Benchmark for LaHfO2N oxynitride perovskite

Band gap
- calculated, r²SCAN: 2.33 eV
- calculated, DD-r²SCANH with spin-orbit coupling: 3.48 eV
- lab: 3.35 eV

Static dielectric constant
- calculated, r²SCAN: 56.4
- lab: 30